With PBE+U, we obtain for Co2MnNi3O8 (R-3m) a unit cell dimension a of 5.855 Å and a cell parameter along the c axis of 14.54 Å.
With PBEsol0, we obtain for WMoO6 (P4mm, No. 99) a calculated bandgap of 1.86 eV.
Calculations on Eu6CdIn (P-6m2, No. 187) with PET-OMat-S (machine-learned potential) yield a compression modulus of 19 GPa.
Calculations on W4Mo (R-3m, No. 166) with PET-OMat-S (machine-learned potential) yield a volume per atom of 16.1 Å3/atom.
Calculations on lead zirconate titanate 50/50 (R3m, No. 160) ((0001) plane strained biaxially by -1.6%) with DFT (LDA) yield a calculated bandgap of 2.45 eV.
Calculations on IrNiGeSi (Pmn21) (+3% shear strain between [010] and [001]) with DFT-PBE yield a DOS within ~0.2 eV of E_F of 0.186 states/eV per atom.
With MACE-MPA-0 (machine-learned potential), we obtain for AuAgIn3 (C2, No. 5) a compression modulus of 42 GPa.
Measurements on RuAl (Pm-3m) at ambient pressure find a volume of 13.39 Å³/atom (diffraction). With DFT-PBE, we obtain for B2 ruthenium monoaluminide (at a pressure of 6 GPa) a volume per atom of 13.2 Å3/atom.
In experiments on LaSe (Fm-3m), the formation enthalpy is -398.5 kJ/mol (298 K). With PET-MAD-S 1.6 (machine-learned potential), we obtain for rock-salt lanthanum monoselenide a ΔE_f of -2.26 eV atom⁻¹.
With PBE+D3(BJ), we obtain for a sheet of InGaS2 (ΔL/L_0 = +3% along the in-plane direction orthogonal to a shortest lattice vector, other dimensions clamped) a calculated E_g (direct) of 1.809 eV.
With rev-vdW-DF2, we obtain for LiFeH4 (Cmmm, No. 65) a volume per atom of 7.5 Å3/atom.
Calculations on LaYAl2O6 (P4/mmm, No. 123) with MACE-MPA-0 (machine-learned potential) yield a VRH shear modulus G of 123.3 GPa, a VRH Young's modulus of 305.2 GPa, a single-crystal elastic constant C11 of 333.6 GPa, a single-crystal elastic constant C12 of 126.9 GPa, a single-crystal elastic constant C13 of 122.1 GPa and a single-crystal elastic constant C33 of 338.5 GPa.
Experimentally, In0.5Ga0.5N (alloy, wurtzite, P63mc) has a band gap of 1.75 eV (film, 295 K, optical absorption). Calculations on InGaN2 (R3m) (+1% uniaxial strain along [0001], other dimensions held) with HSE06@PBE yield a calculated E_g (direct) of 1.110 eV.
Calculations on Na2CdSnSe4 (I-42m, No. 121) with MACE-MPA-0 (machine-learned potential) yield a ΔE_f of -0.72 eV atom⁻¹.
Calculations on CuIn2 (Amm2, No. 38) (at a pressure of 1 GPa) with DFT (LDA) yield a DOS within ~0.2 eV of E_F of 0.380 states/eV per atom.
Calculations on hafnium titanate (Pmn2_1, No. 31) (at a pressure of 20 GPa) with SCAN yield an effective mass of electrons of 1.37 m₀.
With DFT-PBEsol, we obtain for RuMoCN (P-6m2, No. 187) a volume per atom of 9.9 Å3/atom.
When HgY (Pm-3m) is measured, the volume is 24.96 Å³/atom (diffraction). Calculations on HgY (Pm-3m) with DFT-r2SCAN yield a volume per atom of 25.5 Å3/atom.
Calculations on CuCdZn2O4 (Amm2, No. 38) with DFT-PBE yield a ΔE_f of -0.99 eV atom⁻¹.
With DFT-PBE, we obtain for BAlPSb (P3m1, No. 156) (remark: without LO-TO splitting) a maximum zone-center phonon frequency (no LO-TO splitting) of 641 1/cm.
With DFT-r2SCAN, we obtain for Sc4AlN5 (Immm, No. 71) a unit cell dimension a of 3.114 Å, a lattice parameter b of 4.459 Å, a cell parameter along the c axis of 15.57 Å, a ρ_calc of 4.253 g/cm³, a mean distance to the closest neighbouring atom of 2.176 Å and a d_min(Al–first shell) of 2.117 Å.
Calculations on LaY2AlO6 (Cm, No. 8) with DFT-PBE (remark: doubtful) yield a directional harmonic mean hole mass ⟨1/m_h*⟩⁻¹ of 1.387 m₀.
Calculations on CdZnTe2 (P-4m2, No. 115) with PBE0 yield a calculated bandgap of 2.46 eV.
Calculations on ZrHfTi2O8 (P-1) (-2% biaxial strain in the (001) plane) with DFT-PBE yield an effective mass of electrons of 0.96 m₀.
With DFT-PBE, we obtain for Hg2CuTi-type Mn2CoGe (remark: doubtful) a volume per atom of 11.8 Å3/atom.
Calculations on sodium ferrate(VI) (Cmcm, No. 63) with DFT-PBE (remark: without LO-TO splitting) yield a maximum zone-center phonon frequency (no LO-TO splitting) of 874 1/cm.
As measured, Ge2Bi2Te5 (P-3m1) has a formation enthalpy of -210 kJ/mol (powder, 298 K, EMF of concentration cells). Calculations on Ge2Bi2Te5 (Cm) with RPBE (remark: doubtful: it includes the strain energy of another functional's geometry) yield a ΔE_f of -0.11 eV atom⁻¹.
Calculations on a sheet of Bi2Sb2Te3Se3 with r2SCAN+D3(BJ) yield an E_vac − E_VBM of 5.50 eV.
Calculations on monoclinic niobium(IV) telluride (C2/m, No. 12) ((001) plane strained biaxially by -0.8%) with PBE+D3(BJ) yield a DOS within ~0.2 eV of E_F of 0.395 states/eV per atom, a strain-induced change in total energy of 1.815 meV per atom and a mean biaxial stress (tension positive) of -1.175 GPa.
With PET-OMat-S (machine-learned potential), we obtain for Nb3W3Zn4 (Amm2, No. 38) ((010) plane strained biaxially by -3.6%) a volume per atom of 15.2 Å3/atom.
With rSCAN, we obtain for MgCu2Se2 (P-4m2, No. 115) a volume per atom of 19.5 Å3/atom.
Calculations on 1T-chromium disulfide with optB88-vdW yield a volume per atom of 17.4 Å3/atom.